With v2-sregTM, we obtain for YPd5Se in P4/mmm (+3% uniaxial strain along [001]) a calculated band gap of 0.00 eV.
With DFT-HSE06, we obtain for CaAc2O4 in I4/mmm a calculated band gap of 4.05 eV.
Calculations on CsKTi2O12I2 in C2 (+1.6% biaxial strain in the (001) plane) with GW (G₀W₀@PBE) yield a calculated band gap of 4.30 eV.
Calculations on Nb3GaN in Cmcm (+1.6% biaxial strain in the (001) plane, other dimensions held) with DFT-HSE06 yield a calculated band gap of 0.00 eV.
Calculations on carbon dioxide (CO2) in Pbcn (at 4.5 GPa) with r2SCAN0 yield a calculated band gap of 9.72 eV.
With MN15-L, we obtain for ZrTa2Fe3 in P4/mmm (-1.2% biaxial strain in the (001) plane) (remark: doubtful) a calculated band gap of 0.00 eV.
Calculations on Ga3Al5N8 in Pm (Pm order with 50% unlike pairs) with PBE0@PBE yield a calculated band gap of 5.28 eV.
Calculations on Rb2AgNbO4 in I-42m with vdW-DF2 yield a calculated band gap of 1.64 eV.
Calculations on Pd2Pt6In in Imm2 (+1.5% biaxial strain in the (100) plane) with r2SCAN+SOC yield a calculated band gap of 0.00 eV.
With DD-RSH-CAM, we obtain for carbon disulfide (CS2) in P4_2/mnm a calculated band gap of 5.17 eV.
Calculations on TeAsBr in P3m1 (on the lattice of TeAsI) with TASK yield a calculated band gap of 1.57 eV.
With PBEsol+DMFT, we obtain for ReNiSn in F-43m a calculated band gap of 0.00 eV.
Calculations on AlSH in P1 (on the lattice of GaSH) with HSE06+D3(BJ) yield a calculated band gap of 2.77 eV.
With HSE12s, we obtain for magnesium boron nitride (Mg3BN3) in P4/mmm a calculated band gap of 1.37 eV.
Calculations on beta-tin (+2.25% shear strain between [110] and [001]) with DFT-PBEsol yield a calculated band gap of 0.00 eV. Experiment gives unstrained Sn (I41/amd) a band gap of 0 eV (a metal, no gap).
With DFT (LDA), we obtain for φ-AgIn2 (+1.5% uniaxial strain along [001]) a calculated band gap of 0.00 eV. As measured, unstrained AgIn2 (C16, I4/mcm) has a band gap of 0 eV (a metal, no gap).